{"formula": "intermetallic Co₃PtPd₂", "sg": "C2/m", "case": "(100) surface plane, 21.9 Å film", "xc": "HSE12s", "near-Fermi-level density of states (DOS, window half-width ≈ 0.2 eV) [states/eV per atom]": 0.295, "spin polarisation near the Fermi level [%]": -13.25, "largest local magnetic moment (spin contribution) [μB]": 2.599}
{"formula": "intermetallic AlIrCo₄", "sg": "F-43m", "xc": "SevenNet-0 (machine-learned potential)", "atomic volume [Å^3/atom]": 12.0}
{"formula": "Sn2Pt2S3Se5", "sg": "P3m1", "case": "neutral Pt vacancy (next to 6 Se), 48-atom cell, from the pure elements", "xc": "r2SCAN+rVV10", "defect formation energy [eV]": 4.03}
{"formula": "intermetallic MgLaY", "case": "(100)-oriented film, about 8 Å thick, with Cd for the outermost Mg", "xc": "rVV10", "theoretical bandgap [eV]": 0.00}
{"formula": "In2AlPSb2", "sg": "P3m1", "case": "neutral P vacancy (next to 4 In), 48-atom cell", "xc": "r²SCAN", "avg. 1NN radial relaxation around the defect (+ outward, − inward) [Å]": -0.322, "maximum atomic displacement in the host lattice [Å]": 1.043}
{"formula": "PdGeS₃", "case": "free-standing 2D crystal", "xc": "GGA-PBEsol", "remark": "doubtful: this method may have relaxed the cell to another structure than the given one", "unit-cell parameter a [Å]": 3.449, "b-axis length [Å]": 5.975, "separation of the outermost nuclei along the surface normal [Å]": 10.61}
{"formula": "TiMn2Sb", "sg": "Fm-3m", "case": "(110) surface, 8.5 Å film", "xc": "r²SCAN", "remark": "doubtful", "theoretical bandgap [eV]": 0.00}
{"formula": "hafnium titanium platinum selenide HfTiPt₂Se₈", "sg": "C2", "case": "free-standing 2D crystal, 1 layer", "xc": "HSE06+D3(BJ)", "theoretical bandgap [eV]": 1.40}
{"formula": "magnesium scandium indium sulfide MgScInS₄", "sg": "Imma", "xc": "r²SCAN", "unit-cell parameter a [Å]": 7.535, "b-axis length [Å]": 7.569, "cell parameter along the c axis [Å]": 10.72}
{"formula": "intermetallic SrAg₂In₅", "case": "(010)-oriented film, about 12 Å thick (on the ordered crystal's own axes), with Pb for the outermost In", "xc": "GGA-PBEsol", "mean nearest-neighbour distance [Å]": 2.872, "separation of the outermost nuclei along the surface normal [Å]": 11.53, "distance from a substituted site to the nearest host atom in the film [Å]": 2.967}
{"formula": "AlSiP₃", "sg": "Pnma", "expt.": "volume = 17.61 Å³/atom (diffraction)", "xc": "GGA-PBEsol", "atomic volume [Å^3/atom]": 17.5}
{"formula": "intermetallic V₂WFe", "sg": "Fm-3m", "xc": "r²SCAN", "remark": "doubtful: a missing or small moment may come from starting with too little spin, or none", "formation enthalpy [eV/atom]": 0.03}